First-principles data

RPBE gives GeSiO4 in No. 65 (+2% (100) biaxial strain) a theoretical lowest direct band-gap energy E_dir of 1.881 eV.
TPSS gives AlGa2P3O12 in No. 5 a theoretical lowest direct band-gap energy E_dir of 5.051 eV.
r²SCAN gives tantalum(III) nitride in No. 187 a bulk modulus B_0 of 361 GPa. In the lab, TaN (P-6m2) shows a bulk modulus of 351 GPa (powder, in situ high-pressure X-ray diffraction).
PBEsol predicts that cinnabar mercury(II) telluride (+2.25% (0001) biaxial strain) has a softest optical mode frequency at q = 0 (negative if unstable) of 20.69 cm^-1.
PBEsol predicts that ScInO3 in No. 194 (-1.5% (10-10) biaxial strain) has an energy relative to the unstrained structure of 4.341 meV per atom and a mean in-plane stress σ_∥ (positive = tensile) of -3.460 GPa.
PBEsol predicts that PdFe2 in No. 164 has a mean density of states in a window of roughly ±0.2 eV centred on E_F of 1.085 states/eV per atom, an average v_F of 2.697 10⁵ m/s, a spin polarisation in the vicinity of the Fermi level of -72.70 % and a max. atomic spin moment m_s of 2.723 μ_B.
PBE gives HfNbV2O8 in No. 12 (+1.2% (100) biaxial strain) (remark: doubtful) a mean density of states in a window of roughly ±0.4 eV centred on E_F of 0.500 states/eV per atom and a spin polarisation in the vicinity of the Fermi level of 98.71 %.
LDA gives TiSi in Cmmm (+3% biaxial strain in the (001) plane, other dimensions held) a softest optical mode frequency at q = 0 (negative if unstable) of 125.3 cm^-1.
PBE predicts that Ba2Ti2N3F3 in No. 8 (+0.8% (010) biaxial strain) has a first-shell F bond distance (max.) of 2.148 Å and a (010) out-of-plane strain of -0.309 %.
SevenNet-0+D3(BJ) (machine-learned potential) predicts that LiNbS3 in No. 161 (remark: without LO-TO splitting) has an ω_max(Γ) of 451 cm^-1.
PET-OMAD-S (machine-learned potential) gives CsTlF3 in No. 225 a volume of 21.6 A^3/atom.
LAK gives body-centered cubic elemental lead a mean density of states in a window of roughly ±0.2 eV centred on E_F of 0.642 states/eV per atom and an average v_F of 11.94 10⁵ m/s.
LDA predicts that CdS in P63mc (on the lattice of CdSe) has a Voigt–Reuss–Hill shear modulus of 20.55 GPa, an E_VRH of 51.80 GPa, a C11 of 65.24 GPa, a C12 of 24.43 GPa and a C13 of 18.11 GPa. Measurements on unstrained CdS (P63mc) find a shear modulus of 15 GPa. Measurements on unstrained CdS (hexagonal, P63mc) find a Young's modulus of 42 GPa (293 K, polycrystal average from single-crystal data), a C11 of 84.32 GPa (single crystal), a C12 of 58.1 GPa (single crystal) and a C13 of 45.67 GPa (single crystal, 298 K).
AM05 predicts that In2GaAlN4 in No. 4 (+3% [100]/[010] shear strain) has a theoretical lowest direct band-gap energy E_dir of 0.844 eV.
PET-OMat-S (machine-learned potential) predicts that ZrHf2C2Si in No. 156 (-2.4% (0001) biaxial strain) has a volume of 14.4 A^3/atom.
PET-OMAD-S (machine-learned potential) gives RhHgPb4 in No. 97 (uniaxially strained by +1.5% along [100]) an energy relative to the unstrained structure of 0.795 meV per atom and a uniaxial stress (+ tensile, − compressive) of 0.674 GPa.
PBE predicts that Hf4Co7Ge6 in No. 229 (+4.5% [110]/[001] shear strain) has a theoretical bandgap energy of 0.00 eV.
PBEsol predicts that Al3PAsSb in P3m1 has a volume of 24.0 A^3/atom.
PBE+D3(BJ) predicts that In2Ga2SSe3 in P3m1 (-1% biaxial strain in the (0001) plane) has a volume of 25.6 A^3/atom.
LDA gives Nb2Ti3W3N8 in No. 156 (+1% (0001) biaxial strain) a mean density of states in a window of roughly ±0.4 eV centred on E_F of 0.359 states/eV per atom.
PBEsol predicts that Ga3AlO6 in No. 146 (uniaxially strained by +2.4% along [1-100]) has a theoretical lowest direct band-gap energy E_dir of 3.321 eV. In experiments on Al0.5Ga1.5O3 (alloy, monoclinic beta, C2/m), the band gap is 5.15 eV (film, XPS energy loss onset).
PBE gives ScNb2Co5B2 in No. 65 an E_f of -0.39 eV per atom.
SevenNet-l3i5+D3(BJ) (machine-learned potential) predicts that Pb2HfZrO6 in No. 99 (-0.8% (110) biaxial strain) has an energy relative to the unstrained structure of 1.609 meV per atom and a mean in-plane stress σ_∥ (positive = tensile) of -2.271 GPa.
rSCAN predicts that a freestanding sheet of TiSnSe4 has a workfunction of 6.01 eV.